DFT results

Q: What does r²SCAN give for ilmenite FeTiO3 (space group R-3)?
A: The magnetic moment per atom is 0.80 μ_B/atom.

Q: What does rVV10 give for tetragonal TlSe?
A: The volume per atom is 29.9 Å^3/atom.
Measurements on it find a volume of 28.02 Å³/atom (diffraction).